Q: What does r2SCAN give for Ni2Cu in P-3m1?
A: The calculated band gap is 0.00 eV.

Task: estimate the evGW0 result for InF3 in R-3c.
Answer: calculated band gap 9.07 eV
Measurements on it find a band gap of 8.2 eV.

Task: estimate the r2SCAN result for NaAg7(P2O7)4 in C2.
Answer: calculated band gap 0.28 eV

Task: estimate the r2SCAN result for SmIO5 in C2/c (remark: 4f levels left out).
Answer: calculated band gap 1.96 eV

Task: estimate the r2SCANh result for SrMg2P2 in P-3m1.
Answer: calculated band gap 2.27 eV

Q: What does HSE06 give for Li2TeCl6 in P-31m?
A: The calculated band gap is 3.47 eV.

Q: What does HSE06 give for InSbSe in P21/m?
A: The calculated band gap is 1.10 eV.

Task: estimate the HSE06 result for Mg2AsN3 in Imm2.
Answer: calculated band gap 2.50 eV

Q: What does HSE06 give for Ba8HfSn7O24 in I4/mmm?
A: The calculated band gap is 3.25 eV.

Task: estimate the DD-RSH-CAM result for (SF3)(BF4) in Pnma.
Answer: calculated band gap 12.15 eV

Task: estimate the r2SCAN result for Zr2V3Ru in P63/mmc.
Answer: calculated band gap 0.00 eV

Q: What does r2SCAN give for Gd2S3-type Sc2O3 in Pnma (no spin)?
A: The calculated band gap is 2.42 eV.
When Sc2O3 (Ia-3) is measured, the band gap is 6.0 eV (approximate).

Q: What does r2SCAN give for Ca2Zn15Ga2 in R-3m?
A: The calculated band gap is 0.00 eV.

Task: estimate the r2SCAN+rVV10 result for claudetite (As2O3) in P21/c.
Answer: calculated band gap 4.20 eV
As measured, it has a band gap of 4.0 eV (monoclinic).

Q: What does HSE06 give for K2CuCl5 in Pnma?
A: The calculated band gap is 1.17 eV.

Task: estimate the HSE06 result for Zn3Ta2O8 in C2/c.
Answer: calculated band gap 5.45 eV
Experimentally, Zn3Ta2O8 (C2/c) has a band gap of 4.5 eV (powder, UV-Vis diffuse reflectance).